First-principles data

According to HSE06 hybrid DFT, tetragonal AlLa<sub>2</sub>OSr in P4/mmm has a DOS within ~0.4 eV of E<sub>F</sub> of 0.365 states/eV per atom.

At the r2SCAN meta-GGA level, monoclinic Al<sub>2</sub>GaLi<sub>3</sub>S<sub>6</sub> in Cm (remark: doubtful) shows a hole effective mass (harmonic mean over directions) of 0.642 m₀.

According to Hartree-Fock, F<sub>i</sub><sup>0</sup> in monoclinic AlAsGa<sub>5</sub>Sb<sub>5</sub> in Pm (24-atom supercell) has a computed widest DOS gap near the Fermi level E<sub>F</sub> of 5.157 eV and a computed occupied-unoccupied gap of 5.157 eV.

At the DFT (PBEsol) level, the (100) surface of Pb4SnSe5 in C2/m (6.2 Å film) shows an EA of 4.00 eV.

According to HISS, a (100) slab of SnHgCs<sub>2</sub>Te<sub>4</sub> in I-42m, #121 (d<sub>slab</sub> = 13.5 Å) has an E<sub>vac</sub> − E<sub>VBM</sub> of 5.80 eV.

According to DFT (PBEsol), tetragonal AuInLaZn<sub>2</sub> in I-4m2 (remark: without LO-TO splitting) has a top zone-centre optical mode of 226 cm^-1.

At the r2SCAN meta-GGA level, Vac<sub>C</sub><sup>0</sup> (site 1 of 2) in trigonal C<sub>3</sub>In<sub>2</sub>N<sub>3</sub>Zr<sub>8</sub> in P-3m1 (48-atom supercell) shows a mean outward relaxation of the nearest neighbours around the defect of 0.093 Å and a maximum host-atom displacement of 0.094 Å.

At the rVV10 level, a sheet of NiI3 in R-3 (2 layers) shows a net magnetic moment μ of 0.25 μ_B/atom.

At the r2SCAN+D3(BJ) level, Hf<sub>i</sub><sup>0</sup> in trigonal ordered HfSe<sub>0.5</sub>Te<sub>1.5</sub> in P-3m1 (36-atom supercell, referenced to the pure elements) shows a defect formation enthalpy ΔH<sub>f</sub> of -0.25 eV.

At the HISS level, YNp3Sb4 in Pm-3m shows a computed E<sub>gap</sub> of 0.00 eV.

According to vdW-DF3-opt2, rhombohedral Cu<sub>5</sub>Sn in R32 has a formation energy from the elements of 0.04 eV per atom.

At the r2SCAN meta-GGA level, Vac<sub>In</sub><sup>0</sup> in hexagonal C<sub>2</sub>InSiZr<sub>4</sub> in P-6m2 (32-atom supercell) shows a mean outward relaxation of the nearest neighbours around the defect of -0.003 Å and a maximum host-atom displacement of 0.034 Å.

At the HSE03 level, triclinic MoTa<sub>12</sub>W<sub>5</sub> in P-1 (far configuration) shows a DOS within ~0.4 eV of E<sub>F</sub> of 0.846 states/eV per atom.

At the DFT (PBEsol) level, S<sub>i</sub><sup>0</sup> in monoclinic S<sub>8</sub>Sn<sub>2</sub>TiW in C2/m (24-atom supercell) (remark: doubtful: the cell's symmetry or starting geometry may have kept it from a lower structure) shows a DOS within ~0.4 eV of E<sub>F</sub> of 0.425 states/eV per atom.

According to r2SCAN+SOC, Sr<sub>Ba</sub><sup>0</sup> in hexagonal ordered Ba<sub>0.5</sub>Sr<sub>0.5</sub> in P6<sub>3</sub>/mmc (36-atom supercell) has a DOS within ~0.4 eV of E<sub>F</sub> of 1.483 states/eV per atom.

At the DFT (PBEsol) level, the trigonal AgCo<sub>2</sub>(10-10) surface in P-3m1 (9.1 Å thick layer) shows a net magnetic moment μ of 1.12 μ_B/atom.

According to BEEF-vdW, the (11-20) surface of Ag2PbMnCl6 in R-3 (13.3 Å film) has a largest local spin magnetic moment μ<sub>spin</sub> of 4.480 μ_B.

According to rVV10, monoclinic ordered Sb<sub>2</sub>S<sub>0.5</sub>Te<sub>2.5</sub> in Cm has a mean atomic volume of 32.8 Å³/atom.

At the r2SCAN-L level, a 2D form of monoclinic Br<sub>6</sub>CaSn<sub>2</sub> in C2/m (1-layer slab) (remark: doubtful: it includes the strain energy of another functional's geometry) shows a formation energy from the elements of -1.37 eV per atom.

According to DFT (PBEsol), Si<sub>Ga</sub> in monoclinic Au<sub>5</sub>Ga<sub>2</sub>Ge<sub>2</sub> in C2/m (1/6 substitution) (remark: doubtful: it relaxed to a cell whose proportions differ from the given one's by over 8%) has a DOS within ~0.4 eV of E<sub>F</sub> of 0.360 states/eV per atom.

At the HISS level, the monoclinic Au<sub>4</sub>Cu<sub>2</sub>Zn<sub>3</sub>(010) surface in C2/m (3.8 Å thick layer) shows a computed E<sub>gap</sub> of 0.00 eV.

According to SevenNet-l3i5 (machine-learned potential), a neutral Ag vacancy in Cs3AgF4 in Immm (32-atom cell, from the pure elements) has a defect formation enthalpy ΔH<sub>f</sub> of 0.13 eV.

At the PBEsol+D3(BJ) level, Te<sub>Cl</sub> (6-fold site) in tetragonal ordered Cs<sub>0.5</sub>Li<sub>0.5</sub>Cl in P4/nmm (1/16 substitution) (remark: doubtful: it includes the strain energy of another functional's geometry) shows a substitution energy of 4.39 eV.

At the HSE06 hybrid DFT level, the (110) surface of SrTcO3 in C2/m (10.4 Å film) shows an EA of 2.59 eV.

At the DFT-LDA level, Cl<sub>O</sub> (site 1 of 2) in orthorhombic Ba<sub>2</sub>O<sub>3</sub>Sr in Fddd (1/12 substitution) (remark: doubtful: it includes the strain energy of another functional's geometry) shows a substitution energy of 2.20 eV.

At the r2SCAN meta-GGA level, rhombohedral discandium carbide in R-3m shows a lattice constant a of 3.335 Å and a c of 16.55 Å. Experiment gives it a = 3.337, c = 16.346 Å (295 K, powder X-ray diffraction).

At the OFR2 level, a neutral Si vacancy (8-fold site) in NbNiSi2 in P4/nmm (32-atom cell) (remark: doubtful) shows a net spin magnetic moment per cell of 3.362 μ_B.

According to DFT (PBEsol), cubic CoCu<sub>4</sub>Zr in F-43m has a DOS within ~0.4 eV of E<sub>F</sub> of 0.889 states/eV per atom, a spin polarisation in the vicinity of the Fermi level of -35.79 % and a largest local spin magnetic moment μ<sub>spin</sub> of 0.745 μ_B.

At the BEEF-vdW level, a (10-11) film of V7Co6 (about 8 Å thick) (remark: doubtful: the cells may be in different spin or electronic states, so their differences needn't come from the stated change) shows a work function Φ of 4.58 eV.

At the HSE06 hybrid DFT level, Ru<sub>Sn</sub> in cubic SnTa<sub>3</sub> in Pm-3n (1/8 substitution) shows a DOS within ~0.4 eV of E<sub>F</sub> of 0.738 states/eV per atom.

At the WC level, the orthorhombic AgAu<sub>2</sub>(100) surface in Pnma (11.6 Å thick layer) (remark: doubtful: it includes the strain energy of another functional's geometry) shows a surface formation energy of 1.24 J/m^2.

At the r2SCAN meta-GGA level, Bi<sub>i</sub><sup>0</sup> in trigonal Bi<sub>2</sub>KRbSn<sub>2</sub> in P3m1 (24-atom supercell) shows a computed occupied-unoccupied gap of 0.000 eV.